compound, symmetry, functional, E_f [eV/atom], lab value
chalcopyrite As2SnZn, -, DFT (PBE), -0.19, formation enthalpy -58.6 kJ/mol
Cs2K3Cu7P4 (cesium potassium copper phosphide), "P3m1, trigonal", DFT (r2SCAN), -0.34, -
Cs2LaLuO4, C2/m, DFT (r2SCAN), -2.81, -
ScWO3, R3c, r2SCAN+U, -2.72, -
trigonal Cr2S3, -, DFT (r2SCAN), -1.04, Cr2S3 (phase not stated): formation enthalpy -432.3 kJ/mol (298.15 K)
Cs3Rh8Te8 (cesium rhodium telluride), "C2/m, monoclinic", DFT (PBE), -0.42, -
Zr2Cu, I4/mmm, DFT (PBE), -0.15, formation enthalpy -32.85 kJ/mol (high-temperature calorimetry)
CaPb3Se4, Pm-3m, r2SCAN+rVV10, -1.07, -
Al2Br5TeTl, "P-1, triclinic", HSEsol, -1.08, -
intermetallic V3Al, "Fm-3m, cubic", DFT (r2SCAN), -0.28, -
NaHoF4, P4/mmm, r2SCAN+rVV10, -4.07, "NaHoF4 (alloy, P-6): formation enthalpy -2308 kJ/mol (298 K, oxide melt solution calorimetry)"
CLuNbS, "R3m, rhombohedral", DFT (PBE), -1.08, -
Cl2CuO2Sr2, "I4/mmm, tetragonal", DFT (r2SCAN), -2.38, -
tetragonal Cl5CsPb2, "I4/mcm, tetragonal", DFT (PBE), -1.44, -
ZrMn2Ge2 (zirconium manganese germanide), "I4/mmm, tetragonal", DFT (r2SCAN), -0.42, -
Li2MnS4Si, "I-4, tetragonal", DFT (r2SCAN), -1.20, -